GGA-PBEsol gives KVTe$_3$ (space group C222$_1$) a ρ$_{calc}$ of 5.334 g/cm3, an average nearest-neighbor distance of 2.752 Å, a unit cell dimension a of 7.434 Å, a lattice parameter b of 13.23 Å, a unit-cell edge length c of 5.988 Å and a K-site bond length averaged over the 12 nearest neighbours of 3.748 Å.
r²SCAN gives InGa5PBi5 (space group P3m1) a DOS within ~0.4 eV of E$_F$ of 0.110 states/eV per atom.
HSE gives Pd7Li (space group Fm-3m) (remark: without LO-TO splitting) a top zone-centre optical mode of 316 cm^-1.
Measurements on Au (P63/mmc) find a volume of 17.77 Å³/atom (diffraction). LDA predicts that hcp Au (space group P63/mmc) has a volume per atom of 16.7 Å^3/atom.
HSE predicts that Si$_3$C (space group P$\bar{4}$m2) has a DOS within ~0.2 eV of E$_F$ of 0.065 states/eV per atom.
r²SCAN gives LaCuO3 (space group R-3c) (-0.5% biaxial strain in the (10-10) plane) a lowest ω$_{opt}$(Γ) (< 0 if imaginary) of 59.02 cm^-1.
LDA gives InAlS2 (space group Ima2) a directional harmonic mean hole mass ⟨1/m$_h$*⟩⁻¹ of 0.459 m₀.
AM05 gives SrCd$_3$O$_4$ (space group Pm$\bar{3}$m) a DOS within ~0.2 eV of E$_F$ of 0.167 states/eV per atom.
GGA-PBEsol gives In$_3$N$_2$P (space group P3m1) (remark: without LO-TO splitting) a top zone-centre optical mode of 532 cm^-1.
SCAN+rVV10 gives HfTeSe (space group C2/m) (pressure: 6 GPa) a volume per atom of 24.3 Å^3/atom.
HSE predicts that K$_2$GeBr$_4$ (space group C2/m) (remark: without LO-TO splitting) has a top zone-centre optical mode of 150 cm^-1.
GGA-PBEsol predicts that cubic tungstia ((111)-plane biaxial strain: +3.6%) has a strain energy of 32.02 meV atom⁻¹ and a ⟨σ$_∥$⟩ (tension positive) of 10.44 GPa.
r²SCAN gives cubic rhenium(VI) oxide (space group Pm$\bar{3}$m) (pressure: 3 GPa) (remark: without LO-TO splitting) a top zone-centre optical mode of 729 cm^-1.
HSE predicts that Ag$_2$Al (space group Cmmm) has a calculated energy gap of 0.00 eV.
LDA+SOC predicts that In6Sb3Te2Se (space group C2/m) has a DOS within ~0.4 eV of E$_F$ of 0.378 states/eV per atom.
PBEsol+U predicts that SrPbF6 (space group R-3m) (remark: doubtful) has a directional harmonic mean hole mass ⟨1/m$_h$*⟩⁻¹ of 2.834 m₀.
When VB2 (P6/mmm) is measured, the volume is 7.82 Å³/atom (diffraction). HSE gives AlB2-type vanadium diboride a volume per atom of 7.6 Å^3/atom.
r²SCAN predicts that Mg$_3$Pt$_2$Au (space group P4/mmm) ((110)-plane biaxial strain: -1.5%) has a unit cell dimension a of 3.024 Å, a unit-cell edge length c of 10.40 Å, a ρ$_{calc}$ of 11.53 g/cm3, an average nearest-neighbor distance of 2.706 Å, a shortest Pt nearest-neighbour distance of 2.683 Å and a largest Pt–ligand distance in the first coordination shell of 3.024 Å.
rev-vdW-DF2 gives V5Pt3 (space group P-4m2) (remark: doubtful: it includes the strain energy of another functional's geometry) a heat of formation of -0.45 eV/atom.
PET-MAD-S 1.6 (machine-learned potential) gives Ta2ZnGa3 (space group R-3m) a single-crystal elastic constant C44 of 90.91 GPa, a Voigt-Reuss-Hill Poisson ratio ν$_{VRH}$ of 0.255, a polycrystalline P-wave velocity of 4.986 km/s, a transverse acoustic velocity v$_T$ in polycrystalline form of 2.857 km/s and a Debye characteristic temperature from elastic data of 383.2 K.
PBE0 predicts that Ga3AlP2As2 (space group R3m) has a calculated E$_g$ (direct) of 2.656 eV.
LDA predicts that titanium (Ti) (space group Fm$\bar{3}$m) has a DOS within ~0.4 eV of E$_F$ of 1.561 states/eV per atom.
HSE12 gives europium dicarbide (EuC$_2$) (space group I4/mmm) ((001)-plane biaxial strain: +3%) (remark: doubtful) a calculated energy gap of 1.13 eV.
GGA-PBEsol gives Cd2SnSiAs4 (space group I-42m) a DOS within ~0.2 eV of E$_F$ of 0.106 states/eV per atom, a Voigt–Reuss–Hill shear modulus of 24.67 GPa, an E$_{VRH}$ of 65.06 GPa, a single-crystal elastic constant C11 of 78.50 GPa, a single-crystal elastic constant C12 of 48.65 GPa and a single-crystal elastic constant C13 of 48.96 GPa.
r²SCAN gives GaAlB2N4 (space group R3m) an effective mass of electrons of 0.41 m₀.
LDA predicts that Ti$_4$Zr$_4$BiSb$_3$ (space group Amm2) (remark: doubtful: it includes the strain energy of another functional's geometry) has a heat of formation of -0.44 eV/atom.
PET-OMAD-S (machine-learned potential) predicts that In$_7$P$_6$Sb (space group R3m) ([1$\bar{1}$00], [11$\bar{2}$0] shear strain component = +3%) has a strain energy of 2.066 meV atom⁻¹ and a shearing stress (τ) of 0.837 GPa.
WC gives Ba2Cu (space group I4/mmm) a DOS within ~0.2 eV of E$_F$ of 0.938 states/eV per atom and a mean Fermi speed of 3.785 10⁵ m/s.
LAK gives LiAgGa$_2$S$_4$ (space group I$\bar{4}$2m) an effective mass of electrons of 0.28 m₀.
SevenNet-l3i5 (machine-learned potential) gives MgHfPd (space group P4/nmm) (remark: without LO-TO splitting) a top zone-centre optical mode of 241 cm^-1.
DSH predicts that MgGe$_2$O$_5$ (space group Cmcm) has a calculated energy gap of 5.95 eV.
r²SCAN predicts that elemental silicon (Si) (space group C2/m) (pressure: 1 GPa) has a largest Si–ligand distance in the first coordination shell of 2.405 Å and a relative change in volume ΔV/V$_0$ of -1.100 %.